DFT results

At the OFR2 level, the Ge2Si2C (100) surface in Imm2, no. 44 (7.1 Å film) (remark: doubtful: the cells may differ in a second way, such as a distortion that only some of them made, so their differences needn't come from the stated change) shows a vacuum work function of 4.4 eV.
At the PBEsol level, Zn6S2SeTe3 in Cm shows a computed maximum gap around the Fermi energy of 0.647 eV and a computed HOMO-LUMO gap of 0.647 eV.
At the PBEsol level, MnFe8Pt3 in P2/m (remark: not the ground state) shows a D(E) averaged from about 0.4 eV below to about 0.4 eV above EF of 1.302 states/eV per atom, a spin polarisation near the Fermi level of -16.80 % and a highest spin magnetic moment among all atomic sites of 3.028 μ_B.
According to r2SCAN, F substituting for P in MoP in P-6m2 (12.5% F) has a D(E) averaged from about 0.4 eV below to about 0.4 eV above EF of 0.424 states/eV per atom.
At the PBEsol level, the (100) surface of Rb2VCl3F in Immm (10.5 Å film) (remark: not the ground state) shows a net magnetization of 0.4 μ_B/atom.
At the WC level, the V5Au (100) surface in Cmmm, no. 65 (8.7 Å film) shows a computed VBM–CBM gap of 0.0 eV.
According to r2SCAN, Sc2Ag3Ga2 in Cmmm, no. 65 has a formation enthalpy of -0.4 eV/atom.
According to HSE06, a lead-for-magnesium substitution (Pb_Mg) in MgTi2Sn in P4/mmm, no. 123 (25% Pb) has a D(E) averaged from about 0.4 eV below to about 0.4 eV above EF of 0.550 states/eV per atom.
At the LDA level, RbCO in Fmmm, no. 69 shows a computed VBM–CBM gap of 1.9 eV.
At the PBEsol level, the MgIn2P2 (10-10) surface in P63/mmc, no. 194 (6.8 Å film) shows a γ_surf of 1.1 J/m2.
At the r2SCAN+D3(BJ)-ATM level, a neutral Sc vacancy (site 1 of 3) in Y3Sc5N8 in C2/m (32-atom cell) (remark: doubtful: the moment doesn't fit the electron count, so bands are partly filled on this k-mesh) shows a total spin magnetic moment of the cell of 2.8 μ_B and a highest spin magnetic moment among all atomic sites of 0.465 μ_B.
According to HSE06, a ruthenium-for-silicon substitution (Ru_Si) in tantalum disilicide in P3112, no. 151 (1 in 18) has a D(E) averaged from about 0.4 eV below to about 0.4 eV above EF of 0.303 states/eV per atom.
According to HSEsol, a neutral vacancy on the iron sublattice (V_Fe) (next to 2 Co, 2 Fe, 6 Ni and 2 Pt) in Fe3CoPtNi3 in Fmmm, no. 69 (32-atom cell) has a D(E) averaged from about 0.4 eV below to about 0.4 eV above EF of 0.255 states/eV per atom, a spin polarisation near the Fermi level of -28.11 %, a total spin magnetic moment of the cell of 53.26 μ_B and a highest spin magnetic moment among all atomic sites of 3.403 μ_B.
According to r2SCAN, the CaZnGa3 (100) surface in I4mm, no. 107 (4.1 Å film) has a vacuum work function of 4.1 eV.
At the mBEEF level, a neutral Sn vacancy in La5Sn2O12 in C2/m (38-atom cell) shows a D(E) averaged from about 0.4 eV below to about 0.4 eV above EF of 0.883 states/eV per atom.
According to r2SCAN+SOC, Sr2La2MgIn3 in R3m, no. 160 (remark: doubtful: it includes the strain energy of another functional's geometry) has an E_mix (ref. La4MgIn3 and Sr4MgIn3, both R-3m) of 15.26 meV/atom.
According to GAM, an oxygen-for-sulfur substitution (O_S) (site 1 of 2) in Sc6Ge2PS3 in P-1, no. 2 (1 in 9) has a D(E) averaged from about 0.4 eV below to about 0.4 eV above EF of 0.303 states/eV per atom.
At the r2SCAN+D4 level, the Cd2SeTe (100) surface in P4/nmm, no. 129 (4.2 Å film) shows an E_vac − E_CBM of 4.0 eV.
At the GFN1-xTB (tight binding) level, Ge6Si9Sb in P1, no. 1 (close pair) (remark: doubtful: the reference from which the result counts may be unsound) shows a pair interaction energy (negative = attractive) of 0.435 eV.
According to HSE06, RbAgF2 in R-3m, no. 166 has a computed lowest direct band-gap energy E_dir of 5.418 eV and a hole effective mass mh* harmonically averaged over directions of 4.082 mₑ.
At the r2SCAN+rVV10 level, a sheet of GeSe in R-3m (2 layers) shows an IP of 4.7 eV. When GeSe (orthorhombic (GeS-type, Pnma)) is measured, the ionisation energy is 5.47 eV (photoemission).
At the HSE06 level, the (100) surface of YTi2Al4 in I4/mmm (10.3 Å film) shows a D(E) averaged from about 0.2 eV below to about 0.2 eV above EF of 0.699 states/eV per atom.
At the optB88-vdW level, the Y3Cu2 (100) surface in Cmmm, no. 65 (6.6 Å film) shows a vacuum work function of 2.7 eV.
At the PBEsol level, Cd2GePbAs4 in Fmm2, no. 42 shows a D(E) averaged from about 0.4 eV below to about 0.4 eV above EF of 0.233 states/eV per atom.